When bytízite (Cu3SbSe3) is calculated with an optimally tuned hybrid with spin-orbit coupling, the theoretical band gap is 1.3 eV. Experiment gives it a band gap of 0.95 eV (powder, 295 K, optical absorption edge).

When BiGaS3 (bismuth gallium sulfide) (space group Ama2, no. 40) is calculated with G₀W₀@r2SCAN, the one-shot GW band gap is 2.66 eV.

When Ba8GaRh7F40 (barium gallium rhodium fluoride) (space group P-1, no. 2) is calculated with r²SCAN, the modulus of rigidity is 29 GPa and the Young modulus is 74 GPa.

When a Zn interstitial defect (Zn(i)) in Sr4Bi2O (strontium bismuth oxide) (space group I4mm, no. 107) is calculated with r2SCAN+rVV10, against HSE06's band edges, the defect donor level below the conduction band edge is 0.57 eV and the deepest defect level measured from the nearest band edge is 0.66 eV.

We ran HSE on delta-V2LiO5 (space group Cmcm, no. 63) and found that its theoretical band gap is 1.2 eV.

We ran r2SCAN+rVV10 on Cr3TiTe8 (chromium titanium telluride) (space group P-3m1, no. 164) and found that its density is 6.42 g/cm³, its energy above the convex hull of competing phases is 20 meV per atom, its cohesion energy is 3.49 eV per atom and its electronic DOS g(EF) is 0.40 per eV per atom.

We ran r²SCAN on hexagonal close-packed magnesium(11-20) surface and found that its vacuum work function is 3.6 eV. In experiments on Mg (P63/mmc), the work function is 3.6 eV (value at 0 K).

When MgGeAs2 (space group I-42d) is calculated with HSEsol, the theoretical min. direct gap is 1.57 eV, the density is 4.24 g/cm³ and the energy above the convex hull of competing phases is 12 meV per atom.